First-principles data

r2SCAN run on V2Al5Zn (Cmmm) (remark: doubtful: the cell and its end members may not have kept one structure) finished: alloy formation enthalpy from the I4/mmm parent compounds VAl3 and VZn3 = 3.825 meV atom⁻¹
r2SCAN run on TiN (titanium mononitride) (R3m) finished: (ρλ)_ab = 37.54 10⁻¹⁶ Ω m², ρλ product along [001] = 60.69 10⁻¹⁶ Ω m²
GW (G0W0 from HSE06) run on BaPtS6 (P-1) finished: theoretical minimum vertical band gap = 3.067 eV
CHGNet 0.3.0 (machine-learned potential) run on wurtzite beryllia (P63mc), +2% [1-100] uniaxial strain, lateral dimensions fixed finished: strain energy = 1.767 meV atom⁻¹, axial stress under uniaxial loading (tensile positive) = 4.378 GPa
r2SCAN run on In2S (indium(I) sulfide) (Cmcm), biaxially strained by -4.5% in the (001) plane finished: a = 3.778 Å, b = 12.04 Å, cell length c = 6.022 Å, theoretical density = 6.346 g/cc, nearest-neighbor distance averaged over all atoms = 2.658 Å, smallest first-neighbour distance of sulfur = 2.628 Å [measured: unstrained In2S (phase not stated): density = 5.87 g/cm³]
HSE06 run on ilmenite NiTiO3 (R-3), +3% uniaxial strain along [1-100] (remark: not the ground state) finished: a = 5.121 Å, cell length c = 13.69 Å, theoretical density = 5.060 g/cc, nearest-neighbor distance averaged over all atoms = 1.896 Å, smallest first-neighbour distance of nickel = 2.039 Å, longest Ni–X distance (X = first-shell neighbor) = 2.141 Å [measured: unstrained NiTiO3 (hexagonal, R-3): density = 5 g/cm³ (298 K); unstrained NiTiO3 (ilmenite type, R-3): a = 5.039, c = 13.811 Å]
r2SCAN run on Al2ScPd3 (P4/mmm) finished: ΔE_f = -0.91 eV per atom
r2SCAN run on Ta (Im-3m), +2% uniaxial strain along [001] finished: theoretical density = 16.58 g/cc, nearest-neighbor distance averaged over all atoms = 2.867 Å, smallest first-neighbour distance of tantalum = 2.867 Å, longest Ta–X distance (X = first-shell neighbor) = 2.867 Å, mean lateral strain ε_lat = -0.775 % [measured: unstrained Ta (bcc, Im-3m): density = 16.67 g/cm³ (298 K)]
TASK run on MoRu2 (I4/mmm) finished: DOS within ~0.2 eV of E_F = 1.179 states/eV per atom, average v_F = 4.626 10⁵ m/s
LDA run on TaGe (Cmcm) (remark: doubtful) finished: average v_F = 3.571 10⁵ m/s
PBEsol run on Mo6CuAl (Pm-3) finished: incompressibility = 248 GPa
LDA run on Li2TiF6 (Fm-3m) finished: mean atomic volume = 11.3 Å^3/atom [measured: Li2TiF6 (P42/mnm): volume = 10.64 Å³/atom (diffraction)]
r2SCAN run on Mg2ZnC3N6 (C2/m) finished: static relative permittivity = 10.8
LDA run on Ba4TeO3 (Pm-3m) (remark: doubtful: it includes the strain energy of another functional's geometry) finished: alloy formation enthalpy from the Fm-3m parent compounds BaO and BaTe = 556.6 meV atom⁻¹
r2SCAN run on CrB-type ScSi (Cmcm), -1% uniaxial strain along [010] finished: theoretical energy gap = 0.00 eV [measured: unstrained ScSi (Cmcm): band gap = 0 eV (metallic, no gap)]
PBEsol run on SrSn3S4 (R-3m) finished: ΔE_f = -0.87 eV per atom